With GGA-PBE, we obtain for ZnO (zinc oxide) in P4₂/mnm a lattice parameter a of 5.623 angstrom, a c lattice constant of 3.287 angstrom, a density of 5.201 g/cm^3, an average nearest-neighbor distance of 1.971 angstrom, a smallest first-neighbour distance of zinc of 1.971 angstrom and a longest Zn bond length in the first coordination shell of 2.042 angstrom. Experiment gives ZnO (phase not stated) a density of 5.68 g/cm³ (single crystal, hexagonal, class 6mm).
With GGA-PBEsol, we obtain for PbCd₆HgSe₈ in Pm a lattice parameter a of 7.519 angstrom, a unit cell dimension b of 4.341 angstrom, a c lattice constant of 14.45 angstrom, a density of 6.036 g/cm^3, an average nearest-neighbor distance of 2.653 angstrom and a conventional-cell β of 90.26 deg.
With LDA, we obtain for FeCr₂Se₄ in C2/m ((010) biaxial strain, ε = -1.5%) a lattice parameter a of 11.93 angstrom, a unit cell dimension b of 3.286 angstrom, a c lattice constant of 5.820 angstrom, a density of 7.684 g/cm^3, an average nearest-neighbor distance of 2.327 angstrom and a smallest first-neighbour distance of selenium of 2.310 angstrom. Measurements on unstrained FeCr2Se4 (monoclinic, NiAs-related, C2/m) find a density of 5.71 g/cm³ (X-ray).
With GGA-PBEsol, we obtain for PbFCl-type SrFCl ((001) biaxial strain, ε = -1.2%) a lattice parameter a of 4.043 angstrom, a c lattice constant of 7.008 angstrom, a density of 4.120 g/cm^3, an average nearest-neighbor distance of 2.666 angstrom, a smallest first-neighbour distance of fluorine of 2.469 angstrom and a longest F bond length in the first coordination shell of 2.469 angstrom. As measured, unstrained SrFCl (P4/nmm) has a = 4.126, c = 6.958 Å.
Calculations on VPtTe₄ in P2/m ((001) biaxial strain, ε = +2%) with PBE+D3(BJ) yield a lattice parameter a of 5.737 angstrom, a unit cell dimension b of 3.906 angstrom, a c lattice constant of 6.690 angstrom, a density of 8.380 g/cm^3, an average nearest-neighbor distance of 2.697 angstrom and a smallest first-neighbour distance of vanadium of 2.684 angstrom.
Calculations on Cs₂MnF₄ (cesium tetrafluoromanganate(II)) in I4/mmm (under 2 GPa) with GGA-PBEsol yield a lattice parameter a of 4.259 angstrom, a c lattice constant of 14.24 angstrom, a density of 5.100 g/cm^3, an average nearest-neighbor distance of 2.333 angstrom and an average Mn-site bond length (6 nearest neighbors) of 2.112 angstrom. Experiment gives Cs2MnF4 (tetragonal, high-temperature form, I4/mmm) at ambient pressure a = 4.31, c = 14.63 Å (X-ray powder diffraction).
With rev-vdW-DF2, we obtain for Ge₂SbAlTe₅ in P3m1 ((0001) biaxial strain, ε = +1%) a lattice parameter a of 4.225 angstrom, a c lattice constant of 16.70 angstrom, a density of 5.995 g/cm^3, an average nearest-neighbor distance of 2.920 angstrom, a smallest first-neighbour distance of tellurium of 2.803 angstrom and a longest Te bond length in the first coordination shell of 3.241 angstrom.
Calculations on MgCuZn₄O₆ in P3m1 (under 2 GPa) with GGA-PBE yield a lattice parameter a of 3.263 angstrom, a c lattice constant of 15.72 angstrom, a density of 5.102 g/cm^3, an average nearest-neighbor distance of 1.980 angstrom, a smallest first-neighbour distance of magnesium of 1.968 angstrom and a longest Mg bond length in the first coordination shell of 1.992 angstrom.